Calculated properties

## calcium aluminum antimonide Ca₃AlSb₃ [Pnma], at T = 600 K
r2SCAN+rVV10 results
lattice thermal conductivity: 1.0 W/(m K)
isotopically pure lattice thermal conductivity: 1.0 W/(m K)
lattice thermal conductivity in 100 nm grains: 0.86 W/(m K)
lattice thermal diffusivity: 0.72 mm²/s
isochoric heat capacity: 1.40 MJ/(m³ K)
heat capacity weighted anharmonic linewidth percent of frequency: 3.7

## terbium manganese oxide TbMnO₃ [Pnma], at T = 300 K
r2SCAN+U results
lattice thermal conductivity: 6.0 W/(m K)
isotopically pure lattice thermal conductivity: 6.0 W/(m K)
lattice thermal conductivity in 100 nm grains: 4.1 W/(m K)
lattice thermal diffusivity: 2.1 mm²/s
isochoric heat capacity: 2.87 MJ/(m³ K)
heat capacity weighted anharmonic linewidth percent of frequency: 1.9

## NiRhTeO₆ [P4₂nm], at T = 600 K
r2SCAN+U results
lattice thermal conductivity (a): 11 W/(m K)
lattice thermal conductivity (b): 11 W/(m K)
lattice thermal conductivity (c): 15 W/(m K)

## Ba2AgTaO6 [Fm-3m], at 300 K
r²SCAN results
lattice thermal conductivity: 4.8 W/(m K)
isotopically pure lattice thermal conductivity: 4.8 W/(m K)
lattice thermal conductivity in 100 nm grains: 3.8 W/(m K)
lattice thermal diffusivity: 2.0 mm²/s
isochoric heat capacity: 2.46 MJ/(m³ K)
heat capacity weighted anharmonic linewidth percent of frequency: 2.5

## samarium titanium oxide Sm₂TiO₅ [Pnma], at T = 600 K
r²SCAN results
lattice thermal conductivity (a): 2.8 W/(m K)
lattice thermal conductivity (b): 5.0 W/(m K)
lattice thermal conductivity (c): 3.0 W/(m K)

## rubidium zinc sulfide Rb₂Zn₃S₄ [Ibam], at T = 300 K
r²SCAN results
lattice thermal conductivity: 1.5 W/(m K)
isotopically pure lattice thermal conductivity: 1.5 W/(m K)
lattice thermal conductivity in 100 nm grains: 1.2 W/(m K)
lattice thermal diffusivity: 0.91 mm²/s
isochoric heat capacity: 1.61 MJ/(m³ K)
heat capacity weighted anharmonic linewidth percent of frequency: 3.2

## MnSnTeO₆ [P3̄1c], at T = 300 K
r2SCAN+U results
lattice thermal conductivity (a): 9.3 W/(m K)
lattice thermal conductivity (b): 9.3 W/(m K)
lattice thermal conductivity (c): 4.8 W/(m K)

## C11b MoSi₂, at T = 600 K
r²SCAN results
remark: metallic, and in good metals electrons carry most of the heat; by r2SCAN, their part is 50 W/(m K) at 300 K; the lattice part leaves out scattering by electrons, so may be too high
lattice thermal conductivity: 20 W/(m K)
isotopically pure lattice thermal conductivity: 23 W/(m K)
lattice thermal conductivity in 100 nm grains: 15 W/(m K)
lattice thermal diffusivity: 6.7 mm²/s
isochoric heat capacity: 2.97 MJ/(m³ K)
heat capacity weighted anharmonic linewidth percent of frequency: 0.62

## ordered Ga₀.₅Al₀.₅P [R3m], at T = 300 K
r²SCAN results
lattice thermal conductivity: 55 W/(m K)
isotopically pure lattice thermal conductivity: 56 W/(m K)
lattice thermal conductivity in 100 nm grains: 18 W/(m K)
lattice thermal diffusivity: 32 mm²/s
isochoric heat capacity: 1.72 MJ/(m³ K)
heat capacity weighted anharmonic linewidth percent of frequency: 0.49

## strontium chromium tin oxide SrCr₂SnO₆ [R3], at T = 600 K
r2SCAN+U results
lattice thermal conductivity: 4.9 W/(m K)
isotopically pure lattice thermal conductivity: 4.9 W/(m K)
lattice thermal conductivity in 100 nm grains: 3.2 W/(m K)
lattice thermal diffusivity: 1.5 mm²/s
isochoric heat capacity: 3.34 MJ/(m³ K)
heat capacity weighted anharmonic linewidth percent of frequency: 2.9

## Gd2W2O9 [P-1], at 300 K
r²SCAN results
lattice thermal conductivity: 2.4 W/(m K)
isotopically pure lattice thermal conductivity: 2.4 W/(m K)
lattice thermal conductivity in 100 nm grains: 1.9 W/(m K)
lattice thermal diffusivity: 0.98 mm²/s
isochoric heat capacity: 2.48 MJ/(m³ K)
heat capacity weighted anharmonic linewidth percent of frequency: 2.8

## barium iridium oxide Ba₄Ir₂O₉ [P3̄m1], at T = 300 K
r²SCAN results
remark: metallic, and in good metals electrons carry most of the heat; the lattice part leaves out scattering by electrons, so may be too high
lattice thermal conductivity (a): 2.2 W/(m K)
lattice thermal conductivity (b): 2.2 W/(m K)
lattice thermal conductivity (c): 1.5 W/(m K)

## MgGaON [Pca2₁], at T = 300 K
r²SCAN results
lattice thermal conductivity (a): 55 W/(m K)
lattice thermal conductivity (b): 41 W/(m K)
lattice thermal conductivity (c): 65 W/(m K)

## yttrium gallium chromium oxide Y₃Ga₃Cr₂O₁₂ [Ia3̄d], at T = 600 K
r2SCAN+U results
lattice thermal conductivity: 4.6 W/(m K)
isotopically pure lattice thermal conductivity: 4.9 W/(m K)
lattice thermal conductivity in 100 nm grains: 3.3 W/(m K)
lattice thermal diffusivity: 1.4 mm²/s
isochoric heat capacity: 3.30 MJ/(m³ K)
heat capacity weighted anharmonic linewidth percent of frequency: 2.8

## monoclinic Bi₄Ti₃O₁₂, at T = 300 K
r²SCAN results
lattice thermal conductivity (a): 0.89 W/(m K)
lattice thermal conductivity (b): 1.5 W/(m K)
lattice thermal conductivity (c): 1.6 W/(m K)

## Mg6Ge2Si [Immm], at 300 K
r²SCAN results
lattice thermal conductivity (a): 7.1 W/(m K)
lattice thermal conductivity (b): 6.8 W/(m K)
lattice thermal conductivity (c): 6.0 W/(m K)

## strontium gallium oxide Sr₂Ga₂O₅ [Pbca], at T = 600 K
r²SCAN results
lattice thermal conductivity: 1.5 W/(m K)
isotopically pure lattice thermal conductivity: 1.5 W/(m K)
lattice thermal conductivity in 100 nm grains: 1.3 W/(m K)
lattice thermal diffusivity: 0.54 mm²/s
isochoric heat capacity: 2.71 MJ/(m³ K)
heat capacity weighted anharmonic linewidth percent of frequency: 7.0

## verbeekite (PdSe₂), at T = 300 K
r²SCAN results
lattice thermal conductivity: 8.3 W/(m K)
isotopically pure lattice thermal conductivity: 8.6 W/(m K)
lattice thermal conductivity in 100 nm grains: 5.3 W/(m K)
lattice thermal diffusivity: 4.4 mm²/s
isochoric heat capacity: 1.87 MJ/(m³ K)
heat capacity weighted anharmonic linewidth percent of frequency: 0.63
experiment: PdSe2 (Pbca): thermal conductivity = 25.35 W/(m K) (nanostructure, 7.2 nm, in the basal plane, 295 K, micro-Raman thermometry)

## Cs₂Nb₃O₅Cl₇ [C2/c], at T = 300 K
r2SCAN+rVV10 results
lattice thermal conductivity (a): 0.52 W/(m K)
lattice thermal conductivity (b): 0.84 W/(m K)
lattice thermal conductivity (c): 0.96 W/(m K)

## RuSiP3O11 [R-3c], at 600 K
r²SCAN results
lattice thermal conductivity (a): 2.7 W/(m K)
lattice thermal conductivity (b): 2.7 W/(m K)
lattice thermal conductivity (c): 2.9 W/(m K)

## gadolinium ruthenium oxide GdRuO₄ [C2/c], at T = 300 K
r²SCAN results
lattice thermal conductivity: 7.6 W/(m K)
isotopically pure lattice thermal conductivity: 7.7 W/(m K)
lattice thermal conductivity in 100 nm grains: 4.8 W/(m K)
lattice thermal diffusivity: 2.9 mm²/s
isochoric heat capacity: 2.61 MJ/(m³ K)
heat capacity weighted anharmonic linewidth percent of frequency: 1.5

## Mn₃SiO₄F₂ [Pnma], at T = 600 K
r2SCAN+U results
lattice thermal conductivity: 1.9 W/(m K)
isotopically pure lattice thermal conductivity: 1.9 W/(m K)
lattice thermal conductivity in 100 nm grains: 1.7 W/(m K)
lattice thermal diffusivity: 0.59 mm²/s
isochoric heat capacity: 3.16 MJ/(m³ K)
heat capacity weighted anharmonic linewidth percent of frequency: 6.9

## calcium tin germanide Ca₆Sn₂Ge [P6̄2m], at T = 300 K
r²SCAN results
lattice thermal conductivity: 1.4 W/(m K)
isotopically pure lattice thermal conductivity: 1.4 W/(m K)
lattice thermal conductivity in 100 nm grains: 1.1 W/(m K)
lattice thermal diffusivity: 1.0 mm²/s
isochoric heat capacity: 1.30 MJ/(m³ K)
heat capacity weighted anharmonic linewidth percent of frequency: 2.5

## monoclinic double perovskite Sr₂YNbO₆, at T = 600 K
r²SCAN results
lattice thermal conductivity (a): 1.7 W/(m K)
lattice thermal conductivity (b): 1.6 W/(m K)
lattice thermal conductivity (c): 1.7 W/(m K)